First-principles data

Mn₄Pt₂CuAg (C222, no. 21), +3% biaxial strain in the (001) plane | AM05 | density of states within about 0.2 eV of the Fermi level 0.427 states/eV per atom | spin polarisation near the Fermi level -2.34 % | largest spin moment on one atom 3.528 μB
Cs₂HfO₃ (Cmcm, no. 63) | r2SCAN+D3(BJ) | formation energy -2.74 eV per atom
chalcopyrite cadmium germanium arsenide, +1.5% biaxial strain in the (110) plane | r2SCAN | volume 25.8 Å³ per atom
Y3ScO6 (R-3), +2.25% biaxial strain in the (10-10) plane | DD-r2SCANH | computed band gap 6.92 eV
HfZrLiCuSn₄ (Pmm2, no. 25) | PET-OMat-S (machine-learned potential) | volume 20.5 Å³ per atom
Ca₃Au₂AgTl₃ (P-62m, no. 189), -1.5% biaxial strain in the (0001) plane | PBEsol (remark: doubtful) | density of states within about 0.2 eV of the Fermi level 0.562 states/eV per atom | energy relative to the unstrained cell 3.366 meV/atom
Ag3LaGa2O6 (C2/m), -2% uniaxial strain along [100] | PBEsol | volume 13.7 Å³ per atom
open-framework Si (Si24) (Cmcm), +1.6% uniaxial strain along [001] | HSE06 | computed smallest direct gap 1.147 eV | hole mass (harmonic mean over directions) 0.290 m_e | energy relative to the unstrained cell 2.347 meV/atom | uniaxial stress, positive in tension 2.202 GPa; vs measured: unstrained Si (Cmcm): smallest direct gap = 1.51 eV (single crystal, optical absorption); unstrained Si (phase not stated): hole mass = 0.16 m_e (smallest effective mass)